formula  symmetry  system  method  result  experimental value
Ba2ZrSnO6  Fm-3m  at 4 GPa  DFT-PBEsol  unit cell dimension a 8.236 Å; ρ 6.904 g/cc; ⟨d<sub>NN</sub>⟩ 2.226 Å; shortest Ba–neighbor distance in the first coordination shell 2.912 Å; maximum first-shell Ba–neighbour separation r<sub>max</sub> 2.912 Å; volume strain ε<sub>V</sub> -2.343 %  -
NbTiC<sub>2</sub>  R-3m  under +5.4% shear between [1-100] and [11-20]  DFT-r2SCAN  ⟨d<sub>NN</sub>⟩ 2.161 Å; shortest C–neighbor distance in the first coordination shell 2.151 Å; maximum first-shell C–neighbour separation r<sub>max</sub> 2.250 Å  -
antimonselite (antimony selenide)  -  (100) biaxial strain, ε = -0.75%  rev-vdW-DF2  cell volume per atom 27.2 A^3/atom  unstrained Sb2Se3 (Pnma): volume = 26.92 Å³/atom (diffraction)
Au3Cu4  Imm2  -  DFT-PBEsol  formation enthalpy -0.02 eV atom⁻¹  -
ZrO2  Fm-3m  on the lattice of CeO2  DFT-PBE  computed energy gap 2.85 eV  unstrained ZrO2 (cubic fluorite, Fm-3m): band gap = 5.8 eV (indirect)
Zr<sub>2</sub>HfCo<sub>6</sub>Si<sub>6</sub>  C2/m  (001) biaxial strain, ε = +0.8%  AM05  computed energy gap 0.00 eV  -
SiC  Pmm2  +4.5% biaxial strain in the (100) plane, other dimensions held  DFT-PBE  average DOS within approximately ±0.4 eV of the Fermi level 0.149 states/eV per atom  -
In2S3  R-3m  +1.5% biaxial strain in the (0001) plane  GW (G0W0 from PBE)  computed energy gap 0.99 eV  unstrained In2S3 (β, I41/amd): band gap = 2.0 eV